Calculated properties

In3GaSe3S, 2D sheet
functional: PBEsol
electron affinity: 4.4 eV

SnGe2SiO8 (Cmmm, #65)
functional: HSE06@PBE
calculated smallest direct gap: 3.663 eV

ZnTe
functional: bond-order (force field)
volume: 27 Å³ per atom
experiment: volume 28.22 Å³/atom (diffraction)

CsSbP2O8 (P-3, #147), uniaxial strain ∥ [0001]: -0.8%
functional: r2SCAN
calculated smallest direct gap: 3.851 eV

MnFe2 (Fmmm, #69)
functional: PET-OMat-S (machine-learned potential)
volume: 11 Å³ per atom

ScCu2 (I4/mmm, #139), biaxial ε∥ = +1.6%, (001) plane
functional: PBE
lowest optical phonon at the zone centre (negative if imaginary): 138.8 cm⁻¹

ordered Sn0.125Si0.375Ge0.5 (Amm2, #38), biaxial ε∥ = -2.4%, (010) plane
functional: PBE
volume: 23 Å³ per atom

NiSnO2Cl2, 2D sheet, uniaxial strain of +0.75% parallel to the shortest primitive vector
functional: LDA
net moment: 0.3 μB per atom

ReTe2 (Pa-3, #205)
functional: MACE-MPA-0 (machine-learned potential)
remark: doubtful: it includes the strain energy of another functional's geometry
energy relative to the trigonal prismatic (2H) structure: -17.09 meV/atom

ordered Ga2Se1.5Te1.5 (Cm, #8)
functional: PBE+D3(BJ)
density: 6.082 g/cm³
mean distance to the nearest neighbour: 2.630 Å
lattice constant a: 15.38 Å
lattice constant b: 3.837 Å
lattice constant c: 8.371 Å
β of the conventional cell: 96.39 °

InGaScAlO6 (Cm, #8), biaxial ε∥ = +1.2%, (001) plane
functional: PBE0
calculated band gap: 5.2 eV

CaVSi (P4/nmm, #129)
functional: MACE-MPA-0 (machine-learned potential)
shear modulus (Hill average): 25.35 GPa
Young's modulus (Hill average): 66.00 GPa
elastic constant C11: 75.44 GPa
elastic constant C12: 51.38 GPa
elastic constant C13: 41.52 GPa
elastic constant C33: 80.32 GPa

K2LiOs2O6 (R-3, #148)
functional: AM05
energy of formation: -1.3 eV per atom

NbSSe (P-6m2, #187), uniaxial strain ∥ [0001]: +3%
functional: PBE+D3(BJ)
lattice constant a: 3.356 Å
lattice constant c: 24.40 Å
density: 5.692 g/cm³
mean distance to the nearest neighbour: 2.521 Å
shortest distance from Nb to its first shell of neighbours: 2.463 Å
longest distance from Nb to its first shell of neighbours: 2.601 Å

CrFe4 (C2/m, #12), uniaxial strain ∥ [001]: +2.4%
functional: PBEsol
remark: doubtful
volume: 11 Å³ per atom

ordered Mg0.5Cd0.5F2 (Cmmm, #65)
functional: PBE
density: 4.308 g/cm³
mean distance to the nearest neighbour: 2.061 Å
lattice constant a: 7.051 Å
lattice constant b: 7.079 Å
lattice constant c: 3.285 Å
mean distance from the Cd site to its 6 nearest neighbours: 2.257 Å

FeTaSe4, 2D sheet, uniaxial strain of +2.4% parallel to the shortest primitive vector
functional: PET-MAD-S 1.6 (machine-learned potential)
energy relative to the unstrained cell: 3.794 meV/atom
uniaxial stress, positive in tension: 1.606 N/m

Ti3AlC2 (P63/mmc)
functional: LDA
remark: doubtful: it includes the strain energy of another functional's geometry
energy of formation: -0.8 eV per atom

ScAl2P3 (P-6m2, #187)
functional: PBEsol
energy of formation: -0.7 eV per atom

PdAl2Si2 (P-3m1, #164)
functional: r2SCAN
calculated band gap: 0.0 eV

MoAs2 (I4/mmm, #139)
functional: PBE+D3(BJ)
density of states within about 0.2 eV of the Fermi level: 0.689 states/eV per atom
mean Fermi velocity: 5.407 10⁵ m/s

Ge9Si (R3m), -1.5% biaxial strain in the (10-10) plane
functional: Tersoff (force field)
volume: 22 Å³ per atom

SnZn3S4 (Pm)
functional: rev-vdW-DF2
mean distance from the Zn site to its 3 nearest neighbours: 2.306 Å

Sr3YSi8 (R32, #155)
functional: r2SCAN
density of states within about 0.4 eV of the Fermi level: 0.322 states/eV per atom